Crystal & Space group & System & Theory & Remark & Result & experimental value \\
\hline
CdO6Sn5 & No. 99 & - & r²SCAN+D3(BJ) & - & enthalpy of formation -1.3 eV per atom & - \\
Ti2Co3Pt3 & P63/mmc & - & PBE & - & a-axis lattice constant 5.406 Å; unit-cell parameter c 8.683 Å & - \\
AlAs2K2Na & No. 72 & - & PBE+D3 & - & enthalpy of formation -0.6 eV per atom & - \\
As2BiCl2V & No. 6 & - & HSEsol & - & largest local spin magnetic moment μ_spin 2.138 μ_B & - \\
InN6Sc5 & No. 12 & -0.5% biaxial strain in the (100) plane & PET-OMat-S (machine-learned potential) & - & strain energy Es 0.800 meV atom⁻¹; direction-averaged in-plane stress σip (positive for tension) -2.158 GPa & - \\
HgInPt & No. 156 & P3m1 order with 33% unlike pairs & PBEsol & - & enthalpy of formation -0.2 eV per atom & - \\
C2NbV & No. 166 & - & PBE & - & volume 10 A^3/atom & - \\
SnGe2N4 & R3m & +2.4% biaxial strain in the (0001) plane & PBE0@PBE & - & calculated lowest direct band-gap energy E_dir 2.107 eV & - \\
cubic perovskite strontium hafnate & - & - & HSE06@PBE & - & calculated E_gap 5.5 eV & band gap 6.1 eV (cubic perovskite) \\
full-Heusler AlCrRu2 & - & - & LDA & not the ground state & density of states N(E) averaged over approximately EF ± 0.2 eV 0.790 states/eV per atom; Fermi velocity averaged over the Fermi surface 1.985 10⁵ m/s; spin polarization around the Fermi energy 75.82 %; largest local spin magnetic moment μ_spin 0.975 μ_B & - \\
CuMnO2 & No. 2 & +1.5% biaxial strain in the (001) plane & MACE-MPA-0 (machine-learned potential) & - & strain energy Es 2.901 meV atom⁻¹; direction-averaged in-plane stress σip (positive for tension) 2.470 GPa & - \\
LaBiGa2O6 & P-3m1 & - & MACE-MPA-0 (machine-learned potential) & without LO-TO splitting & highest Γ-point phonon frequency 677 cm^-1 & - \\
double perovskite Ba2ScNbO6 & Fm-3m & - & r²SCAN0 & - & calculated lowest direct band-gap energy E_dir 5.233 eV & - \\
W3Ni2Al4 & C222 & at 5 GPa & PBEsol & - & a-axis lattice constant 4.671 Å; cell parameter along the b axis 7.989 Å; unit-cell parameter c 6.621 Å; theoretical density 10.44 g/cm3; average nearest-neighbor distance 2.514 Å; shortest W–X distance (X in the first shell) 2.485 Å & - \\
CGePb2 & No. 156 & - & LDA & - & frequency of the lowest Γ-point optical mode (negative values denote imaginary frequencies) 36.17 cm^-1 & - \\
GeSb2Te4 & I-4m2 & - & LDA & - & volume 30 A^3/atom & - \\
Ir & Fd-3m & - & LDA & without LO-TO splitting & highest Γ-point phonon frequency 337 cm^-1 & - \\
AlGeNd & No. 109 & +1.2% biaxial strain in the (001) plane & LDA & - & a-axis lattice constant 4.213 Å; unit-cell parameter c 14.50 Å; theoretical density 6.294 g/cm3; average nearest-neighbor distance 2.676 Å; shortest Nd–X distance (X in the first shell) 3.205 Å; d_max from Nd to its first coordination shell 3.215 Å & unstrained AlGeNd (LaPtSi-type tetragonal, I41md): a = 4.236, c = 14.657 Å (300 K, powder XRD) \\
BaSSb2Ti2 & No. 123 & +1.6% uniaxial strain along [001] & LDA & - & density of states N(E) averaged over approximately EF ± 0.2 eV 1.147 states/eV per atom; largest local spin magnetic moment μ_spin 0.000 μ_B & - \\
C5MoSi4 & No. 156 & - & MACE-MPA-0 (machine-learned potential) & - & Hill shear modulus 122.2 GPa; Hill-averaged Young's modulus 303.1 GPa; elastic stiffness c11 376.4 GPa; elastic stiffness c12 101.2 GPa; elastic stiffness c13 96.44 GPa; elastic stiffness c33 411.3 GPa & - \\
AgAu2Pd & No. 216 & - & PBE & - & enthalpy of formation -0.1 eV per atom & - \\
ordered ReS1.5Se0.5 & - & two-dimensional (2D) nanosheet & r²SCAN+rVV10 & doubtful: it includes the strain energy of another functional's geometry & enthalpy of formation -0.4 eV per atom & - \\
AuInCl4 & C2/m & - & LDA & - & electron effective mass 0.48 m_e & - \\
ordered Ga0.5Al0.5As & No. 156 & +1.5% biaxial strain in the (0001) plane & GFN1-xTB (tight binding) & - & strain energy Es 4.138 meV atom⁻¹; direction-averaged in-plane stress σip (positive for tension) 1.874 GPa & - \\